Formula & Symmetry & Case & Method & Remark & Calculated E_gap [eV] & experiment \\
\hline
Zr4S2Se5Te & P3m1 & - & HSE06+D3(BJ) & - & 0.00 & - \\
LiTaIrAl & F-43m & - & DFT-HSE06 & - & 1.09 & - \\
VMo5Ge2 & P-4m2 & on the lattice of TiMo5Ge2 & r2SCAN+SOC & - & 0.00 & - \\
Ba2Rh4Ga2AsP & Amm2 & - & DFT-HSE06 & - & 0.00 & - \\
Mg2Ti2Au2AgZn & P-4m2 & - & HSEsol & - & 0.00 & - \\
YPt2Cu3 & Imm2 & - & DFT (LDA) & - & 0.00 & - \\
SrPb5Te6 & C2/m & - & HISS+SOC & - & 0.73 & - \\
InGaS2Te & Cc & - & SCAN+rVV10 & - & 1.73 & - \\
Na3AsSe4 & I-42m & on the lattice of Na3SbSe4 & DFT-HSE06 & - & 2.35 & - \\
MgS2 & Pa-3 & - & DFT-r2SCAN & - & 2.81 & - \\
Ag2GaBO4 & I-4 & - & PBEsol+D3 & - & 0.35 & - \\
Mg3BN3 & P4/mmm & - & MN12-SX & - & 1.34 & - \\
Mg2Pd2Al & Immm & +1% uniaxial strain along [001] & DFT-HSE06 & - & 0.00 & - \\
InGaSe2 & R3m & - & RS-DDH+SOC & - & 1.35 & - \\
In2Al4AsP3Sb2 & C2 & - & DFT-HSE06 & - & 1.18 & - \\
Au5Sn2 & P4/mmm & - & DFT-HSE06 & - & 0.00 & - \\
CuIrSiS4 & Imma & on the lattice of CuIrGeS4 & DFT-HSE06 & - & 2.05 & - \\
WMoPt2 & I4/mmm & - & AM05 & - & 0.00 & - \\
In5P2As3 & I-4m2 & on the lattice of In5P2Sb3 & DFT-PBEsol & - & 0.00 & In5P2As3 (alloy, F-43m): band gap 0.79 eV (film, 77 K, photoluminescence) \\
In2TeS & Pmn2_1 & -1.2% uniaxial strain along [001] & DFT-HSE06 & doubtful: the k-points may have missed a band edge, or a crossing of bands & 1.52 & - \\
Sr2MgAg & R3m & - & DFT (LDA) & - & 0.00 & - \\
BaAgSi6 & P4/mmm & on the lattice of BaAgGa6 & DFT-HSE06 & - & 0.00 & - \\
CdHg2SSe2 & Cmc2_1 & - & DFT-HSE06 & - & 0.64 & - \\
CrB-type strontium monosilicide & Cmcm & - & DFT (LDA) & - & 0.00 & - \\